lanthanum carbide LaC2 (space group Fm-3m, #225)
functional: LDA
V/N: 16.7 Å³/atom
experiment: LaC2 (I4/mmm): volume = 16.95 Å³/atom (diffraction)

AlCdRh4TiZn (space group P4mm, #99), under uniaxial strain of +3% in the [001] direction, other dimensions fixed
functional: PBEsol
D(E) averaged from about 0.4 eV below to about 0.4 eV above E_F: 0.316 states/eV per atom
elastic strain energy: 9.754 meV/atom
tension-positive uniaxial stress: 7.420 GPa

GeGaF5 (space group C2/c)
functional: HSE06+BSE
median optical excitation energy: 7.476 eV

LaPdSi2 (space group Cmcm)
functional: HSE06
calculated band gap: 0.00 eV